At the r2SCAN+rVV10 level, the PbVO3Cl(001) surface in Pnma, orthorhombic (3.6 Å slab) shows a theoretical E_gap of 2.65 eV. As measured, bulk PbVO3Cl (Pnma) has a band gap of 2.25 eV (powder, diffuse reflectance). At the evGW@r2SCAN level, Mg3BeGe4P8 in C2, monoclinic shows a theoretical E_gap of 2.03 eV. At the HSE06 hybrid DFT level, a (0001) film of Ta2Nb5 (about 13 Å thick ({111} on the underlying cubic axes)) shows a theoretical E_gap of 0.00 eV. At the HSE06 hybrid DFT level, a (001) surface slab of La-Pd-Sn compound LaPd4Sn6 (thickness t ≈ 10 Å (ordered-cell indices)) shows a theoretical E_gap of 0.00 eV. At the r2SCAN meta-GGA level, the (100) surface of BeZnS2 in Pmn21 (10.8 Å film) shows a theoretical E_gap of 3.55 eV. At the HSEsol level, a (110) slab of V-W-Cr compound VW3Cr4 in P4/mmm, tetragonal (6.3 Å slab) shows a theoretical E_gap of 0.00 eV. According to HISS, the rock-salt SrS(110) surface (10.6 Å slab) has a theoretical E_gap of 3.24 eV. When bulk SrS (Fm-3m) is measured, the band gap is 4.1 eV (298 K). At the HSE12s level, hexagonal Cr2N shows a theoretical E_gap of 0.00 eV. Measurements on it find a band gap of 0 eV (metallic, no gap). According to MS-PBEl, the (100) surface of marcasite-type NiSe2 in Pnnm (12.1 Å film) has a theoretical E_gap of 0.00 eV. According to HSE06 hybrid DFT, the ordered Sr0.5Ca0.5O2(010) surface in C2/m, monoclinic (9.5 Å slab) has a theoretical E_gap of 3.87 eV. At the HISS level, a (100) slab of sodium lithium chromium oxide NaLi2CrO4 in I-42m, tetragonal (10.0 Å slab) shows a theoretical E_gap of 3.24 eV. According to HSEsol, the Pb4SnSe2Te3(100) surface in I4mm, tetragonal (8.9 Å slab) has a theoretical E_gap of 1.01 eV. At the HSE06 hybrid DFT level, LiRhZn in Pm shows a theoretical E_gap of 0.00 eV. According to HSE06 hybrid DFT, the In2AlPAs2(100) surface in I-4m2, tetragonal (8.3 Å slab) has a theoretical E_gap of 1.81 eV. According to DFT (PBEsol), the Mg-Rh-Zn compound MgRhZn in I4/mmm, tetragonal has a theoretical E_gap of 0.00 eV. According to MS1, a (11-20) slab of calcium tin telluride Ca2SnTe3 in P-3m1, trigonal (13.4 Å slab) has a theoretical E_gap of 1.34 eV. According to BEEF-vdW, the Ta-V-Mo compound Ta2VMo3 in P4/mmm, tetragonal has a theoretical E_gap of 0.00 eV. At the HSE06 hybrid DFT level, the Sc-Ta-Ni-Ga compound ScTaNi4Ga2 in Amm2, orthorhombic shows a theoretical E_gap of 0.00 eV. According to DFT-LDA, the (10-10) surface of MgYAl in P-62m (12.6 Å film) has a theoretical E_gap of 0.00 eV. At the vdW-DF-cx level, a (010) slab of Ba-Cu-In compound Ba3CuIn in C2/m, monoclinic (8.6 Å slab) shows a theoretical E_gap of 0.00 eV. At the WC level, the Sc-Pd-In compound ScPd2In2 in P-3m1, trigonal shows a theoretical E_gap of 0.00 eV. At the HSE06 hybrid DFT level, a (001) surface slab of Ta-Nb compound TaNb2 (roughly 10 angstroms thick) shows a theoretical E_gap of 0.00 eV. According to HSE06 hybrid DFT, the (10-11) surface of SrO in P63/mmc (6.0 Å film) has a theoretical E_gap of 2.89 eV. When bulk SrO (rocksalt, Fm-3m) is measured, the band gap is 6.1 eV (powder, O K-edge XES and XAS). According to DFT (PBEsol), a (101) slab of Fe-Pt-Pd-Ni compound Fe2PtPdNi2 in P4/mmm, tetragonal (7.7 Å slab) has a theoretical E_gap of 0.00 eV.